Simulation summary

According to LDA, rock-salt AlN (remark: without LO-TO splitting) has a top optical phonon of 478 cm-1. Experimentally, AlN (F-43m) has a highest zone-centre phonon of 646 cm⁻¹ (film, infrared spectroscopic ellipsometry).
According to CHGNet 0.3.0 (machine-learned potential), β-V2Zn2O7 (remark: doubtful: it relaxed to a cell whose proportions differ from the given one's by over 8%) has a volume of 13 Å³/atom. In experiments on it, the volume is 12.71 Å³/atom (diffraction).